DFT results

KAlSe₂ (No. 122) by DFT (PBEsol) → cell volume per atom 28 Å^3/atom
Cd₃ZnSTe₃ (No. 160) by PET-OMat-S (machine-learned potential) → cell volume per atom 32 Å^3/atom
Sc₂AsSe (No. 59) by DFT (r2SCAN) → cell volume per atom 21 Å^3/atom
Hf₅Ga₃ (No. 193) by SevenNet-0 (machine-learned potential) → cell volume per atom 20 Å^3/atom; vs observed: volume = 19.48 Å³/atom (diffraction)